Simulation summary

According to BLYP, a neutral vacancy on the gold sublattice in hexagonal ZnAu [#194] (32-atom supercell, Au-rich conditions) (remark: doubtful: it includes the strain energy of another functional's geometry) has a formation enthalpy of -0.13 eV. According to PBEsol, a trigonal ZnCdNF(11-20) slab [#156] (10.2 Å thin film) has a mean density of states in a window of roughly ±0.2 eV centred on E<sub>F</sub> of 0.159 states/eV per atom. According to LDA, D03 AlCu<sub>3</sub> has a mean density of states in a window of roughly ±0.4 eV centred on E<sub>F</sub> of 0.294 states/eV per atom. According to PET-OMAD-S (machine-learned potential), monoclinic NbTa<sub>2</sub>Te<sub>6</sub> [#8] has a shear modulus (VRH average) of 26.81 GPa, an E<sub>Hill</sub> of 66.67 GPa, a Poisson's ratio (Hill) of 0.243, a longitudinal acoustic velocity (polycrystalline average) of 2.989 km s⁻¹, a speed of sound (shear waves, polycrystal) of 1.741 km s⁻¹ and a Debye temperature derived from elastic moduli of 195.4 K. According to PBE, Mg3Cd2O5 [Immm] has a calculated E<sub>gap</sub> of 1.45 eV. According to PBE, a monoclinic NbLaBa<sub>2</sub>O<sub>6</sub>(010) slab [#12] (9.2 Å thin film) has a calculated lowest direct band-gap energy E<sub>dir</sub> of 2.088 eV. At the rSCAN level, the (11-20) surface of WAlN2 [P3m1] (5.9 Å film) (remark: doubtful: it includes the strain energy of another functional's geometry) shows a surface energy of 1.37 J/m2. According to HSE06, a monoclinic Hg<sub>3</sub>Cd<sub>2</sub>ZnS<sub>3</sub>Te<sub>3</sub>(010) slab [#8] (13.0 Å thin film) has a calculated E<sub>gap</sub> of 1.32 eV. According to LDA, a sheet of r-BN [R3m] (2 layers) (remark: doubtful) has an electron affinity (EA) of 1.81 eV. In experiments on BN (cubic, F-43m), the electron affinity is -0.3 eV. According to revPBE, a B2 cesium chloride(110) slab (11.5 Å thin film) has an electron affinity (EA) of 0.89 eV. According to rVV10, AlN [P-6m2] has a shear modulus (VRH average) of 48.68 GPa, an E<sub>Hill</sub> of 123.9 GPa, an elastic modulus C<sub>11</sub> of 408.6 GPa, an elastic modulus C<sub>12</sub> of 228.1 GPa, an elastic modulus C<sub>13</sub> of 20.16 GPa and an elastic modulus C<sub>33</sub> of 27.87 GPa. Experiment gives AlN (P63mc) a shear modulus of 137 GPa (ceramic, 298 K). Experiment gives AlN (hexagonal, P63mc) a Young's modulus of 310 GPa. According to r2SCAN, a film with its surfaces parallel to the (10-10) planes of titanium (~13 Å thick) has a vacuum work function of 3.50 eV. According to LAK, the (010) surface of demicheleite-(I) (bismuth sulfoiodide) (8.4 Å thin film) has an electron affinity (EA) of 3.81 eV. In experiments on BiSI (Pnma), the electron affinity is 4.3 eV (film, nanostructure, UPS ionisation energy minus optical gap). According to optB88-vdW, bromine substituting for selenium in monoclinic Te<sub>2</sub>Se [#5] (site fraction 1/8) has a substitution energy E<sub>sub</sub> of -0.22 eV. According to PBE, germanium substituting for aluminum (site 2 of 3) in monoclinic Al<sub>3</sub>Ga<sub>3</sub>In<sub>2</sub>N<sub>8</sub> [#6] (site fraction 1/6) has a calculated width of the largest electronic gap close to E<sub>F</sub> of 1.185 eV and a calculated HOMO-LUMO gap of 0.000 eV. At the PET-OMAD-S (machine-learned potential) level, tetragonal PbCsBr<sub>2</sub>Cl [#123] shows a Debye temperature derived from elastic moduli of 128.0 K. At the PBEsol level, HfSiC2 [R3m] shows an a-axis lattice constant of 3.281 Å, a lattice constant c of 16.68 Å, a density ρ of 7.384 g/cm^3, an average nearest-neighbor distance ⟨d<sub>NN</sub>⟩ of 1.964 Å and a smallest interatomic separation of 1.891 Å. According to vdW-DF-cx, an orthorhombic Cu<sub>2</sub>Co<sub>3</sub>(001) slab [#71] (6.3 Å thin film) has a net spin moment of 0.99 μB/atom. At the PBEsol level, gold substituting for nickel in monoclinic Al<sub>3</sub>NiPtRh [#5] (site fraction 1/4) shows a mean density of states in a window of roughly ±0.4 eV centred on E<sub>F</sub> of 0.411 states/eV per atom. At the PBEsol level, a hcp lead(0001) slab (8.7 Å thin film) shows a mean density of states in a window of roughly ±0.2 eV centred on E<sub>F</sub> of 0.865 states/eV per atom. At the PBE+D3(BJ) level, nitrogen substituting for sulfur (site 4 of 4) in orthorhombic Mo<sub>3</sub>NbS<sub>8</sub> [#44] (N doping level: 12.5%) (remark: doubtful: the average over energy may be far from the value at the Fermi level itself, and can even change the other way) shows a mean density of states in a window of roughly ±0.4 eV centred on E<sub>F</sub> of 0.250 states/eV per atom. According to MACE-MPA-0 (machine-learned potential), Al substituting for Si in Pd6GeSi2 [P31m] (1 in 6) has a substitution energy E<sub>sub</sub> of -0.42 eV. At the PBEsol level, a neutral vacancy on the nitrogen sublattice in orthorhombic Nb<sub>2</sub>CN [#25] (supercell of 32 atoms) shows a mean density of states in a window of roughly ±0.4 eV centred on E<sub>F</sub> of 0.496 states/eV per atom. At the PBEsol level, the (101) surface of rutile TiO2 [P42/mnm] (9.9 Å film) shows a calculated E<sub>gap</sub> of 2.14 eV. Measurements on bulk TiO2 (rutile, P42/mnm) find a band gap of 3.1 eV (nominal reported gap). According to PBE, a rhombohedral RbCsI<sub>2</sub>(11-20) slab [#166] (13.5 Å thin film) has an IP of 5.15 eV. According to LDA, MnFe3 [C2/m] has a mean density of states in a window of roughly ±0.2 eV centred on E<sub>F</sub> of 1.633 states/eV per atom and a ⟨v<sub>F</sub>⟩ of 2.948 10⁵ m/s. At the RPBE level, phosphorus substituting for selenium (site 1 of 2) in trigonal PtSnS<sub>2</sub>Se<sub>2</sub> [#156] (site fraction 1/8) (remark: doubtful: it includes the strain energy of another functional's geometry) shows a substitution energy E<sub>sub</sub> of 1.38 eV. At the r2SCAN level, a δ′-Al<sub>3</sub>Li(111) slab [#221] (16.3 Å thin film) shows a surface energy of 0.86 J/m2. According to LDA, a monoclinic HgCd<sub>5</sub>S<sub>6</sub>(010) slab [#8] (6.3 Å thin film) has an electron affinity (EA) of 4.22 eV. At the PBEsol+D3(BJ) level, a cubic copper(111) slab [#225] (10.3 Å thin film) (remark: doubtful: it includes the strain energy of another functional's geometry) shows a surface energy of 2.60 J/m2. In experiments on Cu (fcc, Fm-3m), the mean surface energy is 1.75 J/m². According to r2SCAN, carbon substituting for nitrogen in rhombohedral AlGaN<sub>2</sub> [#166] (C doping level: 12.5%) has a total spin moment per cell of 0.997 Bohr magnetons and a max. atomic spin moment m<sub>s</sub> of 0.176 Bohr magnetons. At the PBE level, the (001) surface of Ta2VC3 [Immm] (18.6 Å film) shows an average nearest-neighbor distance ⟨d<sub>NN</sub>⟩ of 2.154 Å, a film thickness t from the outermost nuclear positions of 17.06 Å and a smallest interatomic separation of 2.075 Å.